Simulation summary

At the r2SCAN meta-GGA level, Cd₃O₂S (Cc) shows a C11 of 119 GPa, a C12 of 78.7 GPa, a C13 of 67.5 GPa, a C22 of 119 GPa, a C23 of 72.4 GPa and a C33 of 118 GPa.

At the r2SCAN meta-GGA level, BT2 (C2) shows a C44 of 94.3 GPa, a C55 of 76.6 GPa, a C66 of 86.8 GPa, a C15 of 13.3 GPa, a C25 of -11.4 GPa and a C35 of -1.3 GPa.

At the r2SCAN meta-GGA level, Cu₃TaTeSe₂S (Cm) shows a C46 of 2.2 GPa.

At the r²SCAN+rVV10 and r²SCAN level, hexagonal cadmium(II) selenide shows a C11 of 73.5 GPa, a C12 of 47.3 GPa, a C13 of 40.3 GPa, a C33 of 83.3 GPa and a C44 of 12.1 GPa. As measured, it has a C11 of 74 GPa (hexagonal, class 6mm), a C12 of 46.1 GPa, a C13 of 39.3 GPa (single crystal, 298 K), a C33 of 83.6 GPa (hexagonal) and a C44 of 13.17 GPa (single crystal, 298 K).

According to r2SCAN meta-GGA, BiAlTeO6 (P312) has a C11 of 301 GPa, a C12 of 122 GPa, a C13 of 98.0 GPa, a C33 of 200 GPa, a C44 of 79.2 GPa and a C15 of 29.1 GPa.

According to r2SCAN meta-GGA, SrCa2(TeO3)3 (P21) has a C11 of 28.9 GPa, a C12 of 16.4 GPa, a C13 of 16.1 GPa, a C22 of 95.6 GPa, a C23 of 18.9 GPa and a C33 of 70.2 GPa.

At the r²SCAN+rVV10 and r²SCAN level, BaSrMgAs₂ (Cmc2₁) shows a C44 of 23.8 GPa, a C55 of 33.6 GPa and a C66 of 36.5 GPa.

At the r2SCAN meta-GGA level, silver metasilicate (P2₁2₁2₁) shows a C44 of 26.4 GPa, a C55 of 24.2 GPa and a C66 of 22.6 GPa.

At the r²SCAN+rVV10 and r²SCAN level, Mg₂ZnTe₃ (Cc) shows a C44 of 14.4 GPa, a C55 of 13.8 GPa, a C66 of 18.0 GPa, a C15 of 6.3 GPa, a C25 of -5.6 GPa and a C35 of -0.1 GPa.

At the r2SCAN meta-GGA level, CsCN7 (P212121) shows a C44 of 4.4 GPa, a C55 of 6.3 GPa and a C66 of 8.0 GPa.

At the PBEsol+U level, LaRhSbO₆ (P312) shows a C11 of 242 GPa, a C12 of 130 GPa, a C13 of 101 GPa, a C33 of 162 GPa, a C44 of 54.8 GPa and a C15 of 20.8 GPa.

At the r²SCAN+rVV10 and r²SCAN level, KZnAs (P-6m2) shows a C11 of 115 GPa, a C12 of 34.2 GPa, a C13 of 7.8 GPa, a C33 of 50.0 GPa and a C44 of 15.1 GPa.